compound & symmetry & system & functional & remark & result & expt. \\
\hline
intermetallic Zr6CuGa2 & P-62m, #189 & - & r2SCAN & - & density of electronic states g(E) within roughly 0.4 eV on either side of the Fermi level 1.048 states/eV per atom & - \\
HfS2Se2Ta & P3m1, #156 & Te_{S} center (next to 3 Hf), 1 in 8 & r2SCAN-L & - & density of electronic states g(E) within roughly 0.4 eV on either side of the Fermi level 0.357 states/eV per atom & - \\
Y10Sn3As3 & P-62m & neutral O interstitial, 32-atom cell & LDA & - & density of electronic states g(E) within roughly 0.4 eV on either side of the Fermi level 0.704 states/eV per atom & - \\
Ba3Sc2TaO9 (barium scandium tantalum oxide) & P-3m1, #164 & - & HSE03 & - & density of electronic states g(E) within roughly 0.4 eV on either side of the Fermi level 0.469 states/eV per atom & - \\
MgRhSi2 & Cmcm & neutral Rh-on-Si antisite, 32-atom cell & TM & - & density of electronic states g(E) within roughly 0.4 eV on either side of the Fermi level 0.326 states/eV per atom & - \\
BiLa4Sb3 & I4/mmm, #139 & Te_{Sb} center (site 2 of 2), 1 in 12 & PBEsol & - & density of electronic states g(E) within roughly 0.4 eV on either side of the Fermi level 0.204 states/eV per atom & - \\
Mg2Pt3Si (magnesium platinum silicide) & R-3m, #166 & Mg_{Si}^{×} center, 24-atom cell & r2SCAN & - & density of electronic states g(E) within roughly 0.4 eV on either side of the Fermi level 0.225 states/eV per atom & - \\
Ba3Fe2SnO9 (barium iron tin oxide) & P4/mmm, #123 & Zn_{Fe} center, 1 in 4 & HSE06 & doubtful: the cell isn't fully relaxed & density of electronic states g(E) within roughly 0.4 eV on either side of the Fermi level 0.063 states/eV per atom; spin polarisation in the vicinity of the Fermi level 22.24 %; net spin magnetisation per cell 10.01 μ_B; maximum site-projected spin moment 3.300 μ_B & - \\
YPt2Ge (yttrium platinum germanide) & P63/mmc, #194 & Ni_{Pt} center, 1 in 16 & r2SCAN & - & density of electronic states g(E) within roughly 0.4 eV on either side of the Fermi level 0.379 states/eV per atom & - \\
LaCrFeP2 & I-4m2 & Ni substituting for Fe, 1 in 5 & r2SCAN & - & density of electronic states g(E) within roughly 0.4 eV on either side of the Fermi level 0.492 states/eV per atom; spin polarisation in the vicinity of the Fermi level -6.55 %; net spin magnetisation per cell 16.98 μ_B; maximum site-projected spin moment 2.018 μ_B & - \\
WMo8 & I4/mmm & neutral Mo vacancy (next to 8 Mo), 27-atom cell & BEEF-vdW & doubtful & density of electronic states g(E) within roughly 0.4 eV on either side of the Fermi level 0.693 states/eV per atom & - \\
Mo3Se6TaTe2 & Cm, #8 & Va_{Se}^{×} center (site 3 of 6), 24-atom cell & r2SCAN+rVV10 & doubtful: the average over energy may be far from the value at the Fermi level itself, and can even change the other way & density of electronic states g(E) within roughly 0.4 eV on either side of the Fermi level 0.217 states/eV per atom & - \\
Hf2Ta2AlC3 & P63/mmc & Zr substituting for Hf, 6.25% Zr & r2SCAN & - & density of electronic states g(E) within roughly 0.4 eV on either side of the Fermi level 0.239 states/eV per atom & - \\
AlC2GeNb4 & P-6m2, #187 & - & r2SCAN & - & density of electronic states g(E) within roughly 0.4 eV on either side of the Fermi level 0.397 states/eV per atom & - \\
intermetallic Ta2V3Sn & P63/mmc, #194 & Ga_{Sn} center, 16.7% Ga & r2SCAN+D3(BJ)-ATM & - & density of electronic states g(E) within roughly 0.4 eV on either side of the Fermi level 1.070 states/eV per atom & - \\
Fe3Si (iron silicide) & Fm-3m, #225 & - & HSE06 & - & density of electronic states g(E) within roughly 0.4 eV on either side of the Fermi level 0.586 states/eV per atom; spin polarisation in the vicinity of the Fermi level -61.05 %; maximum site-projected spin moment 2.889 μ_B & ordered moment 1.35 μB (DO3 ordered, for Fe, polarized neutron diffraction) \\
full-Heusler Fe2MnSi & - & W_{Fe} center, 1 in 16 & PBEsol & - & density of electronic states g(E) within roughly 0.4 eV on either side of the Fermi level 0.786 states/eV per atom; spin polarisation in the vicinity of the Fermi level 74.48 %; net spin magnetisation per cell 22.04 μ_B; maximum site-projected spin moment 2.417 μ_B & - \\
TaNbMo2P4 (tantalum niobium molybdenum phosphide) & P3m1, #156 & Cl_{P} center (site 3 of 8), 12.5% Cl & HSE06 & - & density of electronic states g(E) within roughly 0.4 eV on either side of the Fermi level 0.338 states/eV per atom & - \\
Ba3ZrRu2O9 (barium zirconium ruthenium oxide) & P63/mmc, #194 & - & HSEsol & doubtful: the cell's symmetry or starting geometry may have kept it from a lower structure & density of electronic states g(E) within roughly 0.4 eV on either side of the Fermi level 0.323 states/eV per atom & - \\
TiO (titanium oxide) & Pm, #6 & N_{O} center (site 1 of 9), 1 in 18 & r2SCAN & - & density of electronic states g(E) within roughly 0.4 eV on either side of the Fermi level 0.148 states/eV per atom & - \\
intermetallic Ti3Cu4In & P4/mmm, #123 & Va_{Ti}^{×} center (site 1 of 3), 32-atom cell & PBEsol & - & density of electronic states g(E) within roughly 0.4 eV on either side of the Fermi level 0.872 states/eV per atom; spin polarisation in the vicinity of the Fermi level 6.37 %; net spin magnetisation per cell 5.471 μ_B; maximum site-projected spin moment 0.734 μ_B & - \\
Ca2Zn4Ga3Si (calcium zinc gallium silicide) & P-4m2, #115 & Al_{Zn} center (site 3 of 3), 1 in 12 & r2SCAN & - & density of electronic states g(E) within roughly 0.4 eV on either side of the Fermi level 0.283 states/eV per atom & - \\
intermetallic Sc3RuAl3Sn2 & P-62m, #189 & - & r2SCAN & - & density of electronic states g(E) within roughly 0.4 eV on either side of the Fermi level 0.286 states/eV per atom & - \\
ScFeC2 (scandium iron carbide) & P4/nmm, #129 & - & HSE06 & - & density of electronic states g(E) within roughly 0.4 eV on either side of the Fermi level 0.254 states/eV per atom; spin polarisation in the vicinity of the Fermi level -9.02 %; maximum site-projected spin moment 1.999 μ_B & - \\
CuNi2TeO6 & R3 & neutral Ni vacancy (site 2 of 2), 40-atom cell & r2SCAN+rVV10 & doubtful: the run may have ended in a false, metastable or unconverged electronic or spin state & density of electronic states g(E) within roughly 0.4 eV on either side of the Fermi level 0.278 states/eV per atom; spin polarisation in the vicinity of the Fermi level -20.41 %; net spin magnetisation per cell 3.737 μ_B & - \\
Na3HgF6 (sodium mercury fluoride) & R3, #146 & In_{Hg} center, 1 in 4 & HSE12s & doubtful: the average over energy may be far from the value at the Fermi level itself, and can even change the other way & density of electronic states g(E) within roughly 0.4 eV on either side of the Fermi level 0.412 states/eV per atom & - \\
La2Au4Al3Si (lanthanum gold aluminum silicide) & P-4m2, #115 & - & r2SCAN & - & density of electronic states g(E) within roughly 0.4 eV on either side of the Fermi level 0.460 states/eV per atom & - \\
Ba2IrCuO6 (barium iridium copper oxide) & I4/m, #87 & - & r2SCAN & doubtful & density of electronic states g(E) within roughly 0.4 eV on either side of the Fermi level 0.414 states/eV per atom; maximum site-projected spin moment 1.463 μ_B & - \\
ZrCuSi2 (zirconium copper silicide) & P4/nmm, #129 & Va_{Zr}^{×} center, 32-atom cell & PBEsol & - & density of electronic states g(E) within roughly 0.4 eV on either side of the Fermi level 0.395 states/eV per atom & - \\
ordered Sn0.2Ge0.8 & Cm, #8 & - & r2SCAN+rVV10 & - & density of electronic states g(E) within roughly 0.4 eV on either side of the Fermi level 0.033 states/eV per atom & - \\
TiNi2Si3 & I4/mmm & Zn substituting for Ni (5-fold site), 1 in 16 & HSE06 & - & density of electronic states g(E) within roughly 0.4 eV on either side of the Fermi level 0.309 states/eV per atom & - \\
Cs2Cd2AsBi & P4mm & neutral As vacancy, 24-atom cell & HSE06 & - & density of electronic states g(E) within roughly 0.4 eV on either side of the Fermi level 0.148 states/eV per atom & - \\